DFT results

crystal, space group, case, functional, result, experiment
Sn2PbSi, P-6m2, -, PBEsol, density of states within about 0.2 eV of the Fermi level 0.229 states/eV per atom; shear modulus (Hill average) 17.82 GPa; Young's modulus (Hill average) 47.11 GPa; elastic constant C11 66.11 GPa; elastic constant C12 34.32 GPa; elastic constant C13 27.92 GPa, -
CuAu-I-type MnPd, -, +1% isotropic strain within the (001) plane, HSE06, volume 15.6 Å³ per atom, unstrained MnPd (P4/mmm): volume = 14.84 Å³/atom (diffraction)
AgAuZnSiSe4, I-4, -, PBEsol, formation energy -0.26 eV per atom, -
Y2SH4, No. 166, -, r²SCAN+SOC, formation energy -1.20 eV per atom, -
Sc3NiAl5, P-62m, -, r2SCAN, density 3.452 g/cm³; mean distance to the nearest neighbour 2.631 Å; lattice constant a 6.691 Å; lattice constant c 4.076 Å; mean distance from the Sc site to its first shell of neighbours 2.719 Å, -
LiAlSe2, No. 115, -, PET-MAD-S 1.6 (machine-learned potential), formation energy -1.25 eV per atom, -
ZnBiI, No. 63, uniaxially strained by +1.6% along [001], r²SCAN+D3(BJ), lattice constant a 4.787 Å; lattice constant b 20.61 Å; lattice constant c 4.362 Å; density 6.191 g/cm³; mean distance to the nearest neighbour 2.689 Å; shortest distance from Zn to its first shell of neighbours 2.687 Å, -
MgNbCo2, P4/mmm, -, r²SCAN+SOC, magnetic moment 0.36 μB per atom, -
MoPt2, No. 71, "-1.5% uniaxial deformation along [100], cell otherwise fixed", r2SCAN, calculated band gap 0.00 eV, -
IrAgCu2, No. 123, at a pressure of 2.5 GPa, HISS, lowest optical phonon at the zone centre (negative if imaginary) 85.94 cm⁻¹, -
Ge3SnTe4, I-42m, on the lattice of Cd3SnTe4, r2SCAN, lowest optical phonon at the zone centre (negative if imaginary) -55.62 cm⁻¹, -
LaMn2Ga2C, P4/mmm, -, MACE-MPA-0 (machine-learned potential), volume 15.3 Å³ per atom, -